DFT results

According to r2SCAN+SOC, Ti4IrZn3 [P4/mmm, tetragonal] has an average volume per atom of 15.1 Å³ per atom.
At the PET-MAD-S 1.6+D3(BJ) (machine-learned potential) level, CdZn2SSe2 [Imm2, orthorhombic] shows an average volume per atom of 23.1 Å³ per atom.
At the HSE06 level, PdAl4Si [P4/mmm, tetragonal] shows an average volume per atom of 17.4 Å³ per atom.
At the BEEF-vdW level, Al2Ru [Pmmm, orthorhombic] shows an average volume per atom of 14.2 Å³ per atom.
At the LDA level, NiSi2 [Fm-3m] (+2.4% biaxial strain in the (111) plane) shows an average volume per atom of 13.0 Å³ per atom. In the lab, unstrained NiSi2 (Fm-3m) shows a volume of 13.17 Å³/atom (diffraction).
At the PET-OMAD-S+D3(BJ) (machine-learned potential) level, KIrS2 [R3m, rhombohedral] shows an average volume per atom of 18.9 Å³ per atom.
At the HSE03 level, CsCl-type RhIn [Pm-3m] (-1% biaxial strain in the (001) plane) shows an average volume per atom of 16.5 Å³ per atom. Measurements on unstrained RhIn (Pm-3m) find a volume of 16.32 Å³/atom (diffraction).
At the HSE06 level, CoSb2-type IrN2 (-2.4% equibiaxial strain in (010)) shows an average volume per atom of 8.6 Å³ per atom.